Crystal & Symmetry & System & Theory & Remark & Result & measured \\
\hline
tapiolite ferrous tantalate & - & - & PBE+U & - & lattice constant a 4.823 Å; lattice constant c 9.277 Å & a = 4.76, c = 9.201 Å (diffraction) \\
W$_{3}$Mo$_{2}$ & C2/m & (010) in-plane biaxial strain of +2% & PBE & - & density of states within about 0.2 eV of the Fermi level 0.533 states/eV per atom; energy relative to the unstrained cell 17.76 meV/atom; mean in-plane stress, positive in tension 8.888 GPa & - \\
Li$_{2}$SnO$_{2}$ & P$\bar{3}$m1 & - & CHGNet 0.3.0 (machine-learned potential) & without LO-TO splitting & top optical phonon 517 cm-1 & - \\
WMo$_{2}$S$_{4}$TeSe & - & sheet, ε$_{biax}$ = +3% in plane & PBEsol & - & energy relative to the unstrained cell 24.15 meV/atom; mean in-plane stress, positive in tension 4.195 N/m & - \\
Cs$_{4}$SnWCl$_{12}$ & P4/mmm & - & AM05 & doubtful: it includes the strain energy of another functional's geometry & energy of formation -1.4 eV/atom & - \\
Ga$_{3}$AlN$_{3}$P & P3m1 & - & MACE-MPA-0 (machine-learned potential) & - & elastic constant C44 57.91 GPa & - \\
ScRh$_{6}$C$_{2}$Se$_{2}$ & Pm & +3% biaxial strain in (010), no Poisson relaxation & PBE & - & density of states within about 0.4 eV of the Fermi level 0.631 states/eV per atom & - \\
Au$_{4}$Cu$_{2}$Pd$_{3}$In$_{3}$ & P3m1 & - & r2SCAN & - & energy of formation 0.0 eV/atom & - \\
L10 PtFe & P4/mmm & - & PBE & - & density of states within about 0.2 eV of the Fermi level 0.625 states/eV per atom; mean Fermi velocity 5.362 10⁵ m/s; spin polarisation near the Fermi level -38.54 %; largest spin moment on one atom 3.040 μB & ordered moment 2.8 μB (for Fe, by neutron diffraction, on a bulk sample) \\
SnSi2O6 & C2 & -2% uniaxial strain along [100] & PET-OMAD-S (machine-learned potential) & - & energy relative to the unstrained cell 0.654 meV/atom; uniaxial stress, positive in tension -0.724 GPa & - \\
CaTiO$_{2}$Se & P4/mmm & - & PBE & doubtful & mean electronic relative permittivity 9.322; long-wavelength refractive index (mean over directions) 3.053 & - \\
FeAgGa$_{2}$ & Amm2 & - & LDA & - & net moment 0.5 μB/atom & - \\
CuAu-I-type Ga$_{2}$SbAs & - & (110) in-plane biaxial strain of +1.6% & LDA & without LO-TO splitting & top optical phonon 245 cm-1 & - \\
HfGeSi$_{2}$N$_{4}$O$_{2}$ & P1 & - & PBE & - & volume 14 Å³/atom & - \\
BaMn$_{2}$Bi$_{2}$ & I4/mmm & (100) in-plane biaxial strain of +2.4% & PBEsol & doubtful: the gap is so narrow that the bands may be crossed or inverted & calculated smallest direct gap 0.170 eV & - \\
gallium monophosphide & R$\bar{3}$m & +2% biaxial strain in (11$\bar{2}$0), no Poisson relaxation & HSE06@PBE & - & calculated band gap 1.3 eV & unstrained GaP (phase not stated): band gap 2.26 eV (indirect, approximate) \\